Simulation summary

At the GGA-PBEsol level, orthorhombic LiNiZn (No. 44) shows an intrinsic (phonon-limited) resistivity along the easy transport direction at room temperature of 6.10 μΩ-cm, a maximum-to-minimum directional resistivity ratio of 1.58, a ρph(77 K) from Ziman's resistivity formula of 1.01 μΩ-cm, a temperature coefficient of the phonon-limited resistivity at room temperature of 0.38 % per K, a Drude scattering time τ at room temperature of 23.1 fs and a plasma frequency (PBEsol) of 5.44 eV.
At the r²SCAN level, hexagonal RhSn (No. 189) shows an intrinsic (phonon-limited) resistivity along the easy transport direction at room temperature of 2.29 μΩ-cm, a maximum-to-minimum directional resistivity ratio of 19.35, a phonon contribution to the resistivity at 77 K (Ziman formula, r2SCAN meta-GGA) of 1.13 μΩ-cm, a temperature coefficient of the phonon-limited resistivity at room temperature in r2SCAN of 0.35 % per K, a τ_Drude (300 K, r2SCAN) of 27.6 fs and an intraband plasma energy at the r2SCAN level of 5.34 eV.
At the r²SCAN level, trigonal Mg4In3N (No. 164) shows an intrinsic (phonon-limited) resistivity along the easy transport direction at room temperature of 12.74 μΩ-cm, a maximum-to-minimum directional resistivity ratio of 10.52, a phonon contribution to the resistivity at 77 K (Ziman formula, r2SCAN meta-GGA) of 3.72 μΩ-cm, a temperature coefficient of the phonon-limited resistivity at room temperature in r2SCAN of 0.349 % per K, a τ_Drude (300 K, r2SCAN) of 8.6 fs and an intraband plasma energy at the r2SCAN level of 5.58 eV.
According to GGA-PBEsol, antifluorite diiridium phosphide has an intrinsic (phonon-limited) resistivity along the easy transport direction at room temperature of 4.11 μΩ-cm, a maximum-to-minimum directional resistivity ratio of 1.00, a ρph(77 K) from Ziman's resistivity formula of 0.69 μΩ-cm, a temperature coefficient of the phonon-limited resistivity at room temperature of 0.366 % per K, a Drude scattering time τ at room temperature of 19.4 fs and a plasma frequency (PBEsol) of 7.83 eV.
According to GGA-PBEsol, OsRhIr2Al4 (P4/mmm) has an intrinsic (phonon-limited) resistivity along the easy transport direction at room temperature of 2.81 μΩ-cm, a maximum-to-minimum directional resistivity ratio of 1.06 and a resistivity of a square wire of width 8 nm at room temperature of 17.9 μΩ-cm.
At the GGA-PBEsol level, LiPd2Al (I4/mmm) shows an intrinsic (phonon-limited) resistivity along the easy transport direction at room temperature of 2.99 μΩ-cm, a maximum-to-minimum directional resistivity ratio of 1.64, a ρph(77 K) from Ziman's resistivity formula of 0.62 μΩ-cm, a temperature coefficient of the phonon-limited resistivity at room temperature of 0.38 % per K, a Drude scattering time τ at room temperature of 24.4 fs and a plasma frequency (PBEsol) of 7.05 eV.
At the r²SCAN level, tetragonal V2Ru (No. 139) shows an intrinsic (phonon-limited) resistivity along the easy transport direction at room temperature of 10.43 μΩ-cm.
According to GGA-PBEsol, delta′-NbN (P63/mmc) has an intrinsic (phonon-limited) resistivity along the easy transport direction at room temperature of 12.62 μΩ-cm, a maximum-to-minimum directional resistivity ratio of 1.25, a ρph(77 K) from Ziman's resistivity formula of 1.00 μΩ-cm, a temperature coefficient of the phonon-limited resistivity at room temperature of 0.45 % per K, a Drude scattering time τ at room temperature of 27.5 fs and a plasma frequency (PBEsol) of 3.49 eV. Experimentally, NbN (Fm-3m) has a plasma energy of 8.89 eV (film, Drude-Lorentz fit to a published dielectric function).
At the r²SCAN level, trigonal NaZr2CO2 (No. 164) shows an intrinsic (phonon-limited) resistivity along the easy transport direction at room temperature of 20.36 μΩ-cm, a maximum-to-minimum directional resistivity ratio of 78.61, a phonon contribution to the resistivity at 77 K (Ziman formula, r2SCAN meta-GGA) of 2.27 μΩ-cm, a temperature coefficient of the phonon-limited resistivity at room temperature in r2SCAN of 0.44 % per K, a τ_Drude (300 K, r2SCAN) of 8.6 fs and an intraband plasma energy at the r2SCAN level of 4.33 eV.
At the r²SCAN level, hexagonal Ni3Ga2Ge (No. 191) shows an intrinsic (phonon-limited) resistivity along the easy transport direction at room temperature of 4.90 μΩ-cm, a maximum-to-minimum directional resistivity ratio of 4.42, a phonon contribution to the resistivity at 77 K (Ziman formula, r2SCAN meta-GGA) of 1.52 μΩ-cm, a temperature coefficient of the phonon-limited resistivity at room temperature in r2SCAN of 0.37 % per K, a τ_Drude (300 K, r2SCAN) of 16.0 fs and an intraband plasma energy at the r2SCAN level of 5.50 eV.
At the GGA-PBEsol level, cubic PaAs (No. 225) shows an intrinsic (phonon-limited) resistivity along the easy transport direction at room temperature of 8.79 μΩ-cm, a maximum-to-minimum directional resistivity ratio of 1.00, a ρph(77 K) from Ziman's resistivity formula of 1.63 μΩ-cm, a temperature coefficient of the phonon-limited resistivity at room temperature of 0.35 % per K, a Drude scattering time τ at room temperature of 72.6 fs and a plasma frequency (PBEsol) of 2.77 eV.
According to r²SCAN, trigonal LaAl2Si2 (No. 164) has an intrinsic (phonon-limited) resistivity along the easy transport direction at room temperature of 14.79 μΩ-cm, a maximum-to-minimum directional resistivity ratio of 5.97, a phonon contribution to the resistivity at 77 K (Ziman formula, r2SCAN meta-GGA) of 2.78 μΩ-cm, a temperature coefficient of the phonon-limited resistivity at room temperature in r2SCAN of 0.38 % per K, a τ_Drude (300 K, r2SCAN) of 12.6 fs and an intraband plasma energy at the r2SCAN level of 4.36 eV.
At the GGA-PBEsol level, SrPd2Cu3 (P6/mmm) shows an intrinsic (phonon-limited) resistivity along the easy transport direction at room temperature of 7.14 μΩ-cm, a maximum-to-minimum directional resistivity ratio of 1.03, a ρph(77 K) from Ziman's resistivity formula of 1.29 μΩ-cm, a temperature coefficient of the phonon-limited resistivity at room temperature of 0.35 % per K, a Drude scattering time τ at room temperature of 26.9 fs and a plasma frequency (PBEsol) of 5.01 eV.
According to GGA-PBEsol, hexagonal La3RhIn5 (No. 189) has an intrinsic (phonon-limited) resistivity along the easy transport direction at room temperature of 69.98 μΩ-cm, a maximum-to-minimum directional resistivity ratio of 2.04, a ρph(77 K) from Ziman's resistivity formula of 17.65 μΩ-cm, a temperature coefficient of the phonon-limited resistivity at room temperature of 0.344 % per K, a Drude scattering time τ at room temperature of 9.6 fs and a plasma frequency (PBEsol) of 2.45 eV.
At the GGA-PBEsol level, WB2 (Pmmn) shows an intrinsic (phonon-limited) resistivity along the easy transport direction at room temperature of 7.50 μΩ-cm, a maximum-to-minimum directional resistivity ratio of 1.67, a ρph(77 K) from Ziman's resistivity formula of 0.91 μΩ-cm, a temperature coefficient of the phonon-limited resistivity at room temperature of 0.48 % per K, a Drude scattering time τ at room temperature of 27.1 fs and a plasma frequency (PBEsol) of 4.39 eV.
According to GGA-PBEsol, hexagonal Zr2NSe (No. 194) has an intrinsic (phonon-limited) resistivity along the easy transport direction at room temperature of 18.55 μΩ-cm, a maximum-to-minimum directional resistivity ratio of 1.63, a ρph(77 K) from Ziman's resistivity formula of 2.33 μΩ-cm, a temperature coefficient of the phonon-limited resistivity at room temperature of 0.40 % per K, a Drude scattering time τ at room temperature of 9.4 fs and a plasma frequency (PBEsol) of 4.95 eV.
At the r²SCAN level, tetragonal LaMg2Ga2 (No. 139) shows an intrinsic (phonon-limited) resistivity along the easy transport direction at room temperature of 20.12 μΩ-cm, a maximum-to-minimum directional resistivity ratio of 1.60, a phonon contribution to the resistivity at 77 K (Ziman formula, r2SCAN meta-GGA) of 4.03 μΩ-cm, a temperature coefficient of the phonon-limited resistivity at room temperature in r2SCAN of 0.36 % per K, a τ_Drude (300 K, r2SCAN) of 15.3 fs and an intraband plasma energy at the r2SCAN level of 3.73 eV.
At the GGA-PBEsol level, rhombohedral Sr2Pt (No. 166) shows an intrinsic (phonon-limited) resistivity along the easy transport direction at room temperature of 20.84 μΩ-cm, a maximum-to-minimum directional resistivity ratio of 1.10, a ρph(77 K) from Ziman's resistivity formula of 4.97 μΩ-cm, a temperature coefficient of the phonon-limited resistivity at room temperature of 0.34 % per K, a Drude scattering time τ at room temperature of 33.1 fs and a plasma frequency (PBEsol) of 2.62 eV.
According to GGA-PBEsol, tetragonal Li2CaAu4 (No. 139) has an intrinsic (phonon-limited) resistivity along the easy transport direction at room temperature of 8.27 μΩ-cm, a maximum-to-minimum directional resistivity ratio of 1.13, a ρph(77 K) from Ziman's resistivity formula of 1.74 μΩ-cm, a temperature coefficient of the phonon-limited resistivity at room temperature of 0.35 % per K, a Drude scattering time τ at room temperature of 16.8 fs and a plasma frequency (PBEsol) of 5.71 eV.
At the r²SCAN level, trigonal Ti6H (No. 162) shows an intrinsic (phonon-limited) resistivity along the easy transport direction at room temperature of 91.78 μΩ-cm.
At the GGA-PBEsol level, cubic CaPtGe (No. 198) shows an intrinsic (phonon-limited) resistivity along the easy transport direction at room temperature of 39.44 μΩ-cm, a maximum-to-minimum directional resistivity ratio of 1.00, a ρph(77 K) from Ziman's resistivity formula of 8.14 μΩ-cm, a temperature coefficient of the phonon-limited resistivity at room temperature of 0.35 % per K, a Drude scattering time τ at room temperature of 15.8 fs and a plasma frequency (PBEsol) of 2.80 eV.
According to GGA-PBEsol, cubic Ir2ZnGa (No. 225) has an intrinsic (phonon-limited) resistivity along the easy transport direction at room temperature of 3.01 μΩ-cm, a maximum-to-minimum directional resistivity ratio of 1.00, a ρph(77 K) from Ziman's resistivity formula of 0.54 μΩ-cm, a temperature coefficient of the phonon-limited resistivity at room temperature of 0.35 % per K, a Drude scattering time τ at room temperature of 35.1 fs and a plasma frequency (PBEsol) of 6.80 eV.
According to r²SCAN, hexagonal BaPd3Tl2 (No. 183) has an intrinsic (phonon-limited) resistivity along the easy transport direction at room temperature of 5.62 μΩ-cm, a maximum-to-minimum directional resistivity ratio of 6.55, a phonon contribution to the resistivity at 77 K (Ziman formula, r2SCAN meta-GGA) of 2.87 μΩ-cm, a temperature coefficient of the phonon-limited resistivity at room temperature in r2SCAN of 0.34 % per K, a τ_Drude (300 K, r2SCAN) of 17.8 fs and an intraband plasma energy at the r2SCAN level of 4.62 eV.
At the GGA-PBEsol level, cubic Sr2PtH6 (No. 225) shows an intrinsic (phonon-limited) resistivity along the easy transport direction at room temperature of 110.31 μΩ-cm, a maximum-to-minimum directional resistivity ratio of 1.00, a ρph(77 K) from Ziman's resistivity formula of 17.50 μΩ-cm, a temperature coefficient of the phonon-limited resistivity at room temperature of 0.51 % per K, a Drude scattering time τ at room temperature of 9.7 fs and a plasma frequency (PBEsol) of 2.13 eV.